Calculated properties

Calculations on cubic perovskite BaFeO3 with PBEsol yield a density of states within about 0.4 eV of the Fermi energy of 0.238 states/eV per atom and a highest spin magnetic moment among all atomic sites of 2.866 μ_B.

With r2SCAN+SOC, we obtain for the (100) surface of YMoN3 [Ama2] (11.2 Å film) a VBM depth below vacuum of 4.63 eV.

With PBEsol, we obtain for tetragonal CaCo4In6 [I-42m] a formation enthalpy of -0.08 eV atom⁻¹.

With HSE06, we obtain for orthorhombic Cr5Al [Cmmm] (remark: doubtful) a calculated maximum bandgap in the neighbourhood of the Fermi energy of 0.213 eV, a calculated occupied-unoccupied gap of 0.213 eV and a highest spin magnetic moment among all atomic sites of 3.198 μ_B.

With PET-OMat-S (machine-learned potential), we obtain for a Co_Ta center in Ta2GaC MAX phase (1 of 16 replaced) a substitutional energy of 1.78 eV.

With HSE06, we obtain for the (110) orthorhombic TiSnS3Se surface [Imm2] (film 5.0 angstroms in thickness) a calculated bandgap of 0.00 eV.

Calculations on the (11-20) rhombohedral Mg8Ag6Sn surface [R-3] (film 8.0 angstroms in thickness) with r2SCAN yield a specific surface energy of 0.81 J/m2.

Calculations on the (110) surface of NiCuZnAl [P4mm] (8.2 Å film) with r2SCAN+rVV10 yield a workfunction of 4.83 eV.

Calculations on tetragonal Ba2Cu4SnSb3 [P-4m2] with r2SCAN yield an a-axis length of 4.648 Å and a lattice constant c of 10.88 Å.

With r2SCAN, we obtain for Ba4PtO6 [R-3c] an a-axis length of 10.24 Å and a lattice constant c of 12.70 Å. As measured, Ba4PtO6 (R-3c) has a = 10.21, c = 12.617 Å (diffraction).

Calculations on a Mg_Mn center in cubic Mn4Ir7Ge6 [Im-3m] (1 of 8 replaced) with r2SCAN+rVV10 (remark: not the ground state; doubtful: it includes the strain energy of another functional's geometry) yield a substitutional energy of -0.42 eV.

With r2SCAN, we obtain for a neutral Va_Co center in trigonal Zr3Co2In3 [P31m] (24-atom cell, chemical potentials of the pure elements) a formation energy E_f of 0.86 eV.

Calculations on trigonal ordered Zr0.25Ti0.75Pd3 [P-3m1] with optB88-vdW (remark: doubtful: it includes the strain energy of another functional's geometry) yield an alloy formation enthalpy from the P63/mmc parent compounds TiPd3 and ZrPd3 of 8.117 meV atom⁻¹.

Calculations on a S_Sb center in tetragonal Ga4GeSb2Se [I-42m] (1 of 10 replaced) with BLYP (remark: doubtful: it includes the strain energy of another functional's geometry) yield a substitutional energy of -0.78 eV.

With PBEsol, we obtain for a neutral Va_Zn center in rhombohedral Zn2BiSbO6 [R-3] (40-atom cell, chemical potentials of the pure elements) a formation energy E_f of 4.41 eV.

With HSE06, we obtain for an Al_Ga center in orthorhombic GeGa2O4 [Ama2] (1 of 12 replaced) a calculated maximum bandgap in the neighbourhood of the Fermi energy of 4.692 eV and a calculated occupied-unoccupied gap of 4.692 eV.

Calculations on a (001) film of Cu2Al (about 11 Å thick, with Sn for the outermost Al) with HSE06 yield a workfunction of 4.52 eV.

Calculations on rhombohedral SrAu6Si [R-3m] with PBEsol yield an atomic volume of 21.0 A^3/atom.

Calculations on LaBi3 [I4/mmm] with SevenNet-l3i5 (machine-learned potential) yield an atomic volume of 31.8 A^3/atom.

With rVV10, we obtain for Mo2STe3 [C2/m] a formation enthalpy of -0.35 eV atom⁻¹.

Calculations on AuAg4 [I4/mmm] with PBEsol yield a lowest zone-center optical phonon frequency (negative if imaginary) of 57.02 cm^-1.

Calculations on the (010) orthorhombic Mg2ZnSi surface [Amm2] (film 5.8 angstroms in thickness) with HISS yield a calculated bandgap of 0.00 eV.

With PBEsol, we obtain for a (10-10) slab of Ba2TiMnSe6 (around 12 angstroms thick, outermost selenium swapped out for sulfur) a density of states within about 0.2 eV of the Fermi energy of 0.271 states/eV per atom, a spin polarisation near the Fermi level of -13.32 % and a highest spin magnetic moment among all atomic sites of 2.646 μ_B.

With DD-r2SCANH, we obtain for a Sr_Y center in rhombohedral KYIn2Cl6 [R3] (1 of 4 replaced) a calculated occupied-unoccupied gap of 2.588 eV, a total magnetization of the cell of 1 μ_B and a highest spin magnetic moment among all atomic sites of 0.466 μ_B.

Calculations on CuAg2AsS4 [C2] with r2SCAN yield an atomic volume of 20.9 A^3/atom.

Calculations on the (001) orthorhombic cobalt monogermanide surface [Pnma] (film 6.0 angstroms in thickness) with HISS yield a density of states within about 0.2 eV of the Fermi energy of 0.272 states/eV per atom.

Calculations on rhombohedral SnHgS2 [R-3m] with PET-OMAD-S (machine-learned potential) yield a VRH shear modulus G of 13.70 GPa, a Young's modulus E in the Hill approximation of 34.83 GPa, an elastic modulus C11 of 85.48 GPa, an elastic modulus C12 of 24.96 GPa, an elastic modulus C13 of 10.36 GPa and an elastic modulus C33 of 21.45 GPa.

Calculations on a neutral Va_Cu center in tetragonal Ni4CuAl3 [P4/mmm] (32-atom cell, chemical potentials of the pure elements) with HSE06 (remark: doubtful: it includes the strain energy of another functional's geometry) yield a formation energy E_f of 1.28 eV.

With PET-OMat-S (machine-learned potential), we obtain for tetragonal Pt2Cu3 [P4/mmm] a bulk modulus of 177 GPa.

With r2SCAN, we obtain for a W_Nb center (14-fold site) in tetragonal Nb8V [I4/mmm] (x_W = 12.5%) an a-axis length of 9.779 Å, a lattice constant c of 3.245 Å, an average nearest-neighbor distance at the 14-coordinate dopant site of 2.974 Å and a relative change in mean atomic volume of -1.601 %.

With HSE06, we obtain for a Se_O center (site 6 of 6) in triclinic Pb2HfTiO6 [P-1] (1 of 24 replaced) a calculated maximum bandgap in the neighbourhood of the Fermi energy of 3.394 eV and a calculated occupied-unoccupied gap of 3.394 eV.

With PBEsol, we obtain for a Mn_Li center (6-fold site) in monoclinic ordered Cs0.4Li0.6At [C2/m] (1 of 9 replaced) (remark: doubtful) a substitutional energy of 3.77 eV.